beta-BaCu2S2, [110] axis strained uniaxially by -1.5% by vdW-DF-cx => cell volume per atom 18.7 A^3/atom [lab value: unstrained BaCu2S2 (Pnma): volume 19.67 Å³/atom (diffraction)]
Sn4SO7 in R3, #146, under +4.5% shear between [0001] and [1-100] by BLYP+D3 (remark: doubtful: the gap is so narrow that the bands may be crossed or inverted) => calculated minimum direct band gap 0.396 eV
ScCr2AlO6 in R3, -0.8% uniaxial strain along [0001] by PBEsol => unit-cell parameter a 5.012 Å, lattice parameter c 13.44 Å, crystallographic density Dx 4.634 g/cm³, nearest-neighbor distance averaged over all atoms 1.935 Å, minimum first-shell distance around Sc 2.023 Å, largest Sc–ligand distance in the first coordination shell 2.189 Å
AgAsF4 in Pmn21, on the lattice of AgSbF4 by AM05 => me* 0.75 mₑ
Ga6PSb5 in Pmmm, #47 by LDA (VWN) => mean density of states in a window of roughly ±0.4 eV centred on EF 0.487 states/eV per atom
Fe2CoGe in P4/mmm, #123 by HSE06 (remark: doubtful) => cell volume per atom 12.9 A^3/atom
Sc2STe2 in R-3m, #166, +1.6% (0001) biaxial strain, out-of-plane dimension fixed by r²SCAN+rVV10 => ΔE vs. the undeformed cell 4.298 meV atom⁻¹, mean biaxial stress (tension positive) 1.720 GPa
ZrVS2Se2 in P-6m2, #187, at the lattice parameters of MoVS2Se2 by HSEsol => maximum spin magnetic moment on a single atom 1.178 Bohr magnetons